## hexagonal perovskite Ba5Ta4O15
DFT-r2SCAN results
remark: of the electrons alone, at long wavelengths
refractive index: 2.10
birefringence Δn: 0.111

## Si
r2SCAN0 results
remark: of the electrons alone, at long wavelengths
refractive index: 3.25
birefringence Δn: 0.000
experimental value: refractive index = 3.44 (diamond, at 2500 nm)

## beta-CdP2 (space group P43212)
r2SCANh results
remark: of the electrons alone, at long wavelengths
refractive index: 2.88
birefringence Δn: 0.0949
experimental value: refractive index = 3.281 (single crystal, at 632.8 nm, along c, 293 K)

## CaF2 (space group Fm-3m)
revPBE+D3 results
remark: of the electrons alone, at long wavelengths
refractive index: 1.50
birefringence Δn: 0.000
experimental value: refractive index = 1.4 (at 4000 nm); CaF2 (Fm-3m): size of the birefringence = 0.0025 (evaporated film, from columnar microstructure, optic axis normal to film)

## hexagonal perovskite Ba5Nb4O15
DFT-r2SCAN results
remark: of the electrons alone, at long wavelengths
refractive index: 2.15
birefringence Δn: 0.131

## CdI2-type CoBr2, r2SCAN+U+rVV10 relaxed structure
DFT-HSE06 results
remark: on the structure from r²SCAN+U+rVV10, of the electrons alone, at long wavelengths
refractive index: 2.01
birefringence Δn: 0.208

## cubic BaF2 (space group Fm-3m)
RPBE results
remark: of the electrons alone, at long wavelengths
refractive index: 1.51
birefringence Δn: 0.000
experimental value: refractive index = 1.5 (rounded value)

## orthorhombic I, lattice parameters and atomic positions from r2SCAN+rVV10
r2SCAN+rVV10 with independent particles and HSE06's gap results
remark: at long wavelengths
refractive index: 3.14
birefringence Δn: 2.17
experimental value: refractive index = 3.34 (at 1800 nm)

## GaSb, lattice parameters and atomic positions from r2SCAN+rVV10
DFT-HSE06 results
remark: on the structure from r²SCAN+rVV10, of the electrons alone, at long wavelengths
refractive index: 3.70
birefringence Δn: 0.000
experimental value: refractive index = 3.843 (at 10000 nm, 300 K, reflectance and transmission)

## 3R-CuAlO2
r2SCAN+D3 results
remark: of the electrons alone, at long wavelengths
refractive index: 2.30
birefringence Δn: 0.367

## dolomite (CaMg(CO3)2)
PBE0 results
remark: of the electrons alone, at long wavelengths
refractive index: 1.60
birefringence Δn: 0.162
experimental value: refractive index = 1.61 (dolomite, powder, mean index), size of the birefringence = 0.179 (dolomite, at 589 nm, uniaxial negative)

## ilmenite NiTiO3 (space group R-3)
DFT (LDA) results
remark: of the electrons alone, at long wavelengths
refractive index: 3.63
birefringence Δn: 0.296

## CaWO4 (space group I41/a)
revPBE+D3 results
remark: of the electrons alone, at long wavelengths
refractive index: 1.94
birefringence Δn: 0.0151
experimental value: refractive index = 1.92 (scheelite, at 589 nm, mean index), size of the birefringence = 0.016 (scheelite, single crystal, at 589 nm)

## spinel ZnCr2O4
PBE+D3 results
remark: of the electrons alone, at long wavelengths
refractive index: 2.46
birefringence Δn: 0.000

## rock-salt CaS (space group Fm-3m)
HSEsol results
remark: of the electrons alone, at long wavelengths
refractive index: 2.13
birefringence Δn: 0.000

## epsilon-FeSi, r2SCAN-D4 optimized structure
PBEsol+U results
remark: on the structure from r²SCAN+D4, of the electrons alone, at long wavelengths
refractive index: 6.33
birefringence Δn: 0.000

## double perovskite La2MgTiO6
DFT-PBEsol results
remark: of the electrons alone, at long wavelengths
refractive index: 2.29
birefringence Δn: 0.0343

## rock-salt BaO (space group Fm-3m)
HSE06+D3 results
remark: of the electrons alone, at long wavelengths
refractive index: 1.93
birefringence Δn: 0.000
experimental value: refractive index = 1.9841 (cubic, single crystal, at 589 nm, 298 K)

## MgGa2S4 (space group C2/c)
DFT-r2SCAN results
remark: of the electrons alone, at long wavelengths
refractive index: 2.27
birefringence Δn: 0.0782

## chalcopyrite CuGaS2 (space group I-42d)
DFT-r2SCAN results
remark: of the electrons alone, at long wavelengths
refractive index: 2.73
birefringence Δn: 0.00705
experimental value: refractive index = 2.67 (chalcopyrite), size of the birefringence = 0.0057 (ne < no)

## rock-salt BaS
DFT-r2SCAN results
remark: of the electrons alone, at long wavelengths
refractive index: 2.09
birefringence Δn: 0.000
experimental value: refractive index = 2.155 (B1, rock salt, at 589 nm)

## B4C (space group Cm), geometry optimized with r2SCAN
r2SCAN with independent particles and HSE06's gap, at 589 nm results
refractive index: 2.66
birefringence Δn: 0.0557
experimental value: B4C (R-3m): refractive index = 3.19 (at 18500 nm)

## Sr2CuO2Br2 (space group I4/mmm), r2SCAN+U+rVV10 relaxed structure
r2SCAN+U+rVV10 with independent particles and r2SCAN+U+rVV10's gap results
remark: at long wavelengths
refractive index: 2.15
birefringence Δn: 0.220

## B1 NaBr
r2SCAN+rVV10 results
remark: of the electrons alone, at long wavelengths
refractive index: 1.66
birefringence Δn: 0.000
experimental value: refractive index = 1.641 (at 589 nm, 298 K)